DFT results

zirconium nickel tin half-Heusler
functional: r²SCAN
mean atomic volume: 19.1 Å³/atom
expt.: volume 19.04 Å³/atom (diffraction)

orthorhombic chromium(II) fluoride (CrF2) [#61]
functional: r2SCAN+U
site magnetic moment (max.): 3.12 μ_B
saturation magnetization: 1.26 T
lowest energy among non-FM spin configurations, referenced to FM: 5.9 meV per magnetic atom
expt.: CrF2 (distorted rutile, P21/c): ordered moment 3.96 μB (for Cr)

Cs3LaCl6 [Fm-3m]
functional: r²SCAN
mean atomic volume: 43.8 Å³/atom

orthorhombic ScMn2RbTe4 [#67]
functional: r2SCAN+rVV10
site magnetic moment (max.): 4.28 μ_B
saturation magnetization: 0.00 T
lowest energy among non-FM spin configurations, referenced to FM: -67 meV per magnetic atom

monoclinic Al9Sc5Si4 [#12]
functional: GGA-PBE
mean atomic volume: 17.3 Å³/atom

rhombohedral sodium tin trichloride (NaSnCl3) [#160]
functional: r²SCAN
E_form: -1.51 eV atom⁻¹

rhombohedral MgY4O4Se3 [#166]
functional: r²SCAN
mean atomic volume: 17.8 Å³/atom

lithiated spinel VLiO2
functional: r²SCAN
density ρ: 4.29 g/cc
energy of cohesion: 5.53 eV atom⁻¹
expt.: density 4.23 g/cm³ (high-pressure form, cubic, single crystal)

trigonal Eu2O5 [#164]
functional: GGA-PBE
magnetic moment per atom: 1.71 μB/atom

tetragonal OsLaGe [#129]
functional: GGA-PBE
theoretical band gap: 0.00 eV

orthorhombic RhYB4 [#55]
functional: r²SCAN
density ρ: 6.38 g/cc
energy relative to the most stable decomposition products: 7 meV/atom
energy of cohesion: 6.39 eV atom⁻¹
total DOS at the Fermi energy: 0.22 per eV per atom

rhombohedral Cu3S8 [#148]
functional: r2SCAN+rVV10
E_form: -0.10 eV atom⁻¹